Task: estimate the r²SCAN+rVV10 result for KNa5Bi2 (R3m).
Answer: cell volume per atom 29 Å3/atom

Task: estimate the r²SCAN+U+rVV10 result for ferric hydroxide (Cc).
Answer: cell volume per atom 7 Å3/atom

Task: estimate the r2SCAN meta-GGA result for CaPdH2 (Pmma).
Answer: cell volume per atom 12 Å3/atom

Task: estimate the r2SCAN meta-GGA result for Na2ThF6 (Immm).
Answer: cell volume per atom 14 Å3/atom

Q: What does r²SCAN+U give for Li2FeCrO4 (P2/c)?
A: The cell volume per atom is 9 Å3/atom.

Task: estimate the r2SCAN meta-GGA result for Ca2BeSc2N4 (I4/mmm).
Answer: cell volume per atom 13 Å3/atom

Task: estimate the r2SCAN meta-GGA result for SrHBr (P4/nmm).
Answer: cell volume per atom 22 Å3/atom
Experiment gives it a volume of 21.99 Å³/atom (diffraction).

Q: What does GGA-PBE give for La2Sb (I4/mmm)?
A: The cell volume per atom is 33 Å3/atom.
Experiment gives it a volume of 32.32 Å³/atom (diffraction).

Q: What does r²SCAN+U+rVV10 give for MgMnWBr7 (P2)?
A: The cell volume per atom is 32 Å3/atom.

Q: What does r2SCAN meta-GGA give for NaTlSn2 (P4/mmm)?
A: The cell volume per atom is 27 Å3/atom.

Q: What does r2SCAN meta-GGA give for Rb2TlInH4 (Amm2)?
A: The cell volume per atom is 24 Å3/atom.

Q: What does r2SCAN meta-GGA give for RbLiSi2O5 (Cc)?
A: The cell volume per atom is 17 Å3/atom.

Task: estimate the GGA-PBE result for MnPtSi (Pnma).
Answer: cell volume per atom 14 Å3/atom

Task: estimate the r2SCAN meta-GGA result for Na2BeB2O5 (Fdd2).
Answer: cell volume per atom 11 Å3/atom
In the lab, Na2BeB2O5 (C2/c) shows a volume of 10.51 Å³/atom (293 K, diffraction).

Q: What does GGA-PBE give for Y2ZrC2Cl2 (R-3m)?
A: The cell volume per atom is 20 Å3/atom.

Q: What does r²SCAN+U give for Zn4MnO5 (P3m1)?
A: The cell volume per atom is 12 Å3/atom.

Task: estimate the r2SCAN meta-GGA result for CsAg3O2 (P-3m1).
Answer: cell volume per atom 25 Å3/atom

Q: What does r2SCAN meta-GGA give for LaRe2Si2C (P4/mmm) (spin polarisation off)?
A: The cell volume per atom is 16 Å3/atom.

Q: What does r2SCAN meta-GGA give for FeRuP (Pnma)?
A: The cell volume per atom is 12 Å3/atom.

Q: What does r²SCAN+rVV10 give for calcite LuBO3 (R-3c)?
A: The cell volume per atom is 11 Å3/atom.
Experimentally, it has a volume of 11.31 Å³/atom (diffraction).

Task: estimate the GGA-PBE result for Nd2ScSi2 (P4/mbm).
Answer: cell volume per atom 24 Å3/atom

Task: estimate the r2SCAN meta-GGA result for D024 TiPt3.
Answer: cell volume per atom 15 Å3/atom
In the lab, TiPt3 (P-3m1) shows a volume of 14.61 Å³/atom (diffraction).

Q: What does r2SCAN meta-GGA give for HfTiNi2Ir4 (I4/mmm)?
A: The cell volume per atom is 14 Å3/atom.

Task: estimate the GGA-PBE result for Zr5Ge3C (P63/mcm).
Answer: cell volume per atom 18 Å3/atom